Task: estimate the GGA-PBEsol result for a neutral C interstitial in ScTaB4 in Pmmm (24-atom cell, from the pure elements).
Answer: defect formation enthalpy ΔHf 5.71 eV

Q: What does HSE06@PBE give for a two-dimensional structure of orthorhombic boron nitride in #42 (3L)?
A: The EA is 1.42 eV.
Experiment gives BN (cubic, F-43m) an electron affinity of -0.3 eV.

Q: What does GGA-PBEsol give for a (110) slab of orthorhombic Si3C2Ge in #20 (thickness t = 13.6 Å)?
A: The mean NN distance is 2.002 Å, the slab thickness between the outermost nuclei is 13.36 Å and the minimum atomic pair distance r_min is 1.874 Å.

Q: What does GGA-PBEsol give for a (001) slab of orthorhombic vanadium disilicide in #70 (thickness t = 8.3 Å)?
A: The density of states within about 0.2 eV of the Fermi energy is 0.849 states/eV per atom.

Q: What does PET-OMat-S (machine-learned potential) give for P substituting for C (next to 3 Mo and 3 Ti) in TiMo3Al2C2 in P3m1 (1 in 8)?
A: The substitution energy is 1.48 eV.

Q: What does MACE-MPA-0 (machine-learned potential) give for Mg2SO in P4/mmm?
A: The ΔHf is -1.69 eV per atom.

Task: estimate the GGA-PBE result for a (110) slab of orthorhombic NbPt2 in #71 (thickness t = 9.1 Å).
Answer: work function φ 4.91 eV

Q: What does GGA-PBE give for cubic Na4BrF3 in #221?
A: The volume is 17.7 Å3/atom.

Task: estimate the r²SCAN result for the point defect Hf(Ti) in a sheet of CdTiCl6 (substituted fraction x = 1/4).
Answer: VBM depth below vacuum 8.19 eV

Task: estimate the LDA result for a (110) slab of thorite (thorium orthosilicate) (thickness t = 5.0 Å).
Answer: VBM depth below vacuum 7.11 eV

Q: What does PBE+rVV10L give for a two-dimensional structure of 2H beta-gallium(II) selenide (2L)?
A: The VBM depth below vacuum is 5.51 eV.
Measurements on GaSe (P-6m2) find an ionisation energy of 5.4 eV (ultraviolet photoemission in ultrahigh vacuum).

Q: What does r²SCAN give for a (11-20) slab of rhombohedral Hg2STe in #160 (thickness t = 6.6 Å)?
A: The VBM depth below vacuum is 5.42 eV.

Task: estimate the MACE-MPA-0 (machine-learned potential) result for a neutral Al vacancy in ScAlO3 in R3c (40-atom cell, from the pure elements).
Answer: defect formation enthalpy ΔHf 11.54 eV

Task: estimate the SevenNet-0+D3(BJ) (machine-learned potential) result for a two-dimensional structure of monoclinic HfSnS2Se2 in #10 (3L).
Answer: cleaving energy 0.35 J m-2

Q: What does GGA-PBEsol give for the (010) surface of FeB-type YNi in Pnma (6.1 Å film)?
A: The mean NN distance is 2.579 Å, the slab thickness between the outermost nuclei is 3.958 Å and the minimum atomic pair distance r_min is 2.400 Å.

Task: estimate the GFN1-xTB (tight binding) result for Al4GaP3As2 in Cm.
Answer: volume 21.7 Å3/atom